Computed values

Calculations on the (100) surface plane of NiPdGeSi (No. 31) (8.4 Å film) with r2SCAN yield a work function of 4.68 eV.
Calculations on a two-dimensional crystal of Sc3BiSeTe5 (No. 8) (1 layer) with PET-OMAD-S+D3(BJ) (machine-learned potential) yield a cleavage energy of 0.77 J/m².
Calculations on C substituting for N (site 3 of 3) in Ga5AlN6 (P31m) (5.56% C) with mBJ yield a net spin moment of the cell of 1 μB and a largest spin moment on one atom of 0.317 μB.
With r2SCAN, we obtain for the (110) surface plane of rock-salt InN (No. 225) (6.6 Å film) a work function of 4.53 eV.
Calculations on TiO2-II with PBEsol yield a calculated widest gap near the Fermi level of 2.572 eV and a calculated gap between filled and empty levels of 2.572 eV. As measured, TiO2 (Pbcn) has a band gap of 3.18 eV (powder, nanostructure, valence-loss EELS and UV-VIS diffuse reflectance).
With PBE+D3(BJ), we obtain for BeIBr (No. 46) a static dielectric constant of 4.4.
Calculations on the (11-20) surface plane of NbAlN2 (No. 166) (8.7 Å film) with r2SCAN yield a mean distance to the nearest neighbour of 1.992 Å, a distance between the film's outermost nuclei of 7.271 Å and a shortest distance between two atoms of 1.881 Å.
With PBE, we obtain for Ta3TiO8 (No. 10) a volume of 11.7 Å³ per atom.
Calculations on W3MoS4Te2Se2 (Pm) with r2SCAN+D3(BJ) yield a calculated band gap of 0.80 eV.
With HSE06@PBE, we obtain for the (11-20) surface plane of ordered Cd0.5Zn0.5Se (No. 156) (8.3 Å film) an ionization energy of 6.44 eV.
Calculations on HfCaSi2 (No. 38) with LDA yield a volume of 18.6 Å³ per atom.
With BLYP, we obtain for the (110) surface of AlN (Fm-3m) (15.7 Å film) (remark: doubtful: it includes the strain energy of another functional's geometry) a surface energy of 2.64 J/m².
Calculations on Zn4Li4As3P (No. 215) with PBE yield a lattice constant a of 5.916 Å.
Calculations on the (110) surface plane of Si (No. 206) (7.0 Å film, hydrogen-capped) with WC yield an electron affinity of 3.57 eV.
Calculations on a two-dimensional crystal of CdCl2 (No. 166) (2 layers) with PBE yield a calculated smallest direct gap of 3.735 eV. Experimentally, bulk CdCl2 (R-3m) has a band gap of 6.4 eV (single crystal, near-normal-incidence reflectance).
With PBEsol, we obtain for the (11-20) surface plane of Al2GaIn2As5 (No. 160) (6.2 Å film) an ionization energy of 5.15 eV.
With PBEsol, we obtain for the (010) surface of HfTiGe2 (Amm2) (5.7 Å film) a surface energy of 1.80 J/m².
Calculations on oxygen-site chlorine (Cl_O) (next to 2 Zr) in ordered Zr0.5Ti0.5O2 (No. 26) (1 in 16) with PBE yield a lattice constant a of 3.947 Å, a lattice constant b of 9.308 Å, a lattice constant c of 6.166 Å, a mean distance from the doped site to its 2 nearest neighbours of 2.576 Å and a change in volume per atom of -0.680 %.
With r2SCAN, we obtain for InCuSeS (No. 9) a lattice constant a of 8.004 Å, a lattice constant b of 8.007 Å, a lattice constant c of 6.960 Å, a density of 5.265 g/cm³, a mean distance to the nearest neighbour of 2.380 Å and a β of the conventional cell of 125.1 °.
Calculations on Zn3Li2Te4 (No. 215) with SevenNet-0 (machine-learned potential) yield a bulk modulus of 32 GPa.
Calculations on a neutral Al-on-Fe antisite in FeAl (Pm-3m) (32-atom cell, Fe-rich) with PET-OMat-S (machine-learned potential) yield a formation energy of 1.37 eV.
With LDA, we obtain for Al substituting for Sn (site 5 of 6) in Sn6Ge3Si5 (P1) (1 in 12) (remark: doubtful: it includes the strain energy of another functional's geometry) a substitution energy of 0.07 eV.
With r2SCAN, we obtain for Ga3Ta (No. 139) (remark: doubtful: it includes the strain energy of another functional's geometry) a formation energy of -0.22 eV per atom.
With PBE, we obtain for the (001) surface of rock-salt YSb (Fm-3m) (6.1 Å film) (remark: doubtful) a density of states within about 0.2 eV of the Fermi level of 0.092 states/eV per atom.